{"compound": "FePd2Ni6", "space_group": "C2/m", "system": "(010) surface, 3.6 Å film", "method": "HSE03", "net magnetic moment μ [μB per atom]": 1.10}
{"compound": "Po", "space_group": "Pm-3m", "system": "(311) surface, 6.0 Å film", "method": "HSE06", "remark": "doubtful: it includes the strain energy of another functional's geometry", "surface energy σ [J/m2]": 0.17}
{"compound": "ordered Zn0.5Cd0.5As2", "space_group": "F222", "method": "PET-OMAD-S (machine-learned potential)", "atomic volume [Å3/atom]": 22.7}
{"compound": "ZrInTe", "space_group": "I4/mmm", "system": "(100) surface, 8.0 Å film", "method": "MACE-MPA-0 (machine-learned potential)", "surface energy σ [J/m2]": 0.70}
{"compound": "CaPd4P2", "space_group": "P42/mnm", "system": "lanthanum at the calcium position, 12.5% La", "method": "MS-B86bl", "DOS within ~0.4 eV of EF [states/eV per atom]": 0.507}
{"compound": "CsAg2Br3", "space_group": "Cmcm", "system": "sulfur at the bromine position (4-fold site), 1 in 12", "method": "revTPSS", "total magnetization of the cell [μB]": 1, "max. atomic spin moment ms [μB]": 0.246}
{"compound": "Nb3Rh (110)", "space_group": "Fm-3m", "system": "4.5 Å film", "method": "r²SCAN+SOC", "DOS within ~0.2 eV of EF [states/eV per atom]": 0.828}
{"compound": "Ag2ZnCl4", "space_group": "I-4", "system": "selenium at the chlorine position, 12.5% Se", "method": "TASK", "remark": "doubtful: the cells may differ in a second way, such as a distortion that only some of them made, so their differences needn't come from the stated change", "max. atomic spin moment ms [μB]": 0.465}
{"compound": "RhCu7", "space_group": "Fm-3m", "method": "TM", "remark": "doubtful: the k-mesh, or the interpolation on it, may be too coarse", "DOS within ~0.4 eV of EF [states/eV per atom]": 0.499}
{"compound": "In3GaAl2P6", "space_group": "Cm", "system": "neutral vacancy on the phosphorus sublattice (site 6 of 6), 36-atom cell, from the pure elements", "method": "SevenNet-l3i5+D3(BJ) (machine-learned potential)", "ΔEf [eV]": 2.12}
{"compound": "Pb2SSe", "space_group": "P4/nmm", "system": "(100) surface, 13.0 Å film", "method": "HSE06", "conduction band minimum below the vacuum level [eV]": 3.31}
{"compound": "NiCo", "space_group": "P2/m", "method": "r²SCAN+rVV10", "net magnetic moment μ [μB per atom]": 1.28, "experiment": "Co0.5Ni0.5 (alloy, Fm-3m): saturation moment per atom 1.14 μB"}
{"compound": "Sr2Ag2PBi (11-20)", "space_group": "P3m1", "system": "9.3 Å film", "method": "HISS", "ionization potential [eV]": 4.20}
{"compound": "ordered Ta0.25Nb1.75C", "space_group": "Cm", "system": "middle pair", "method": "r²SCAN", "DOS within ~0.4 eV of EF [states/eV per atom]": 0.348}
{"compound": "Au2InSn (11-20)", "space_group": "R3m", "system": "4.0 Å film", "method": "HSE06", "remark": "doubtful", "DOS within ~0.2 eV of EF [states/eV per atom]": 0.381}
{"compound": "K8Na3Tl13", "space_group": "R-3m", "method": "HLE17", "DOS within ~0.4 eV of EF [states/eV per atom]": 0.470}
{"compound": "YZn6Ga2", "space_group": "P4/mmm", "system": "Ca substituting for Y, 1 in 4", "method": "r²SCAN+SOC", "DOS within ~0.4 eV of EF [states/eV per atom]": 0.220}
{"compound": "KCoCl3", "system": "(10-10)-cut slab, about 12 Å thick (on the ordered crystal's own axes)", "method": "HSE06", "ionization potential [eV]": 6.44}
{"compound": "Y2RhNi3Ga4", "space_group": "C222", "system": "mercury at the gallium position (site 1 of 3), 1 in 12", "method": "HSE06", "DOS within ~0.4 eV of EF [states/eV per atom]": 0.465}
{"compound": "TiTa3Co7Cu", "space_group": "P3m1", "system": "iridium at the cobalt position (next to 6 Co), 1 in 21", "method": "PBEsol", "energy of substitution [eV]": -0.31}
{"compound": "Ga3Bi", "space_group": "P63/mmc", "system": "(0001) surface, 9.2 Å film", "method": "r²SCAN", "surface energy σ [J/m2]": 0.41}
{"compound": "Ba2BiNbO6", "space_group": "R-3", "system": "neutral vacancy on the barium sublattice, 30-atom cell", "method": "OFR2", "remark": "doubtful", "calculated largest energy gap near the Fermi level [eV]": 1.296, "experiment": "Ba2BiNbO6 (double perovskite, R-3): band gap 2.8 eV (film, 300 K, UV-vis-NIR absorption)"}
{"compound": "ordered Ta0.5Nb0.5P", "space_group": "Pm", "method": "PET-OMAD-S (machine-learned potential)", "atomic volume [Å3/atom]": 14.9}
{"compound": "Sc2As", "space_group": "P-62m", "system": "neutral vacancy on the arsenic sublattice (site 1 of 2), 27-atom cell, Sc-rich", "method": "PET-OMat-S (machine-learned potential)", "ΔEf [eV]": 0.83}